How well do first-principles methods describe Na2SrV3O9 (P21/c)?

Volume. Calculations give 13.41 Å³/atom with r2SCAN+U. Measurements give 13.54 Å³/atom (diffraction).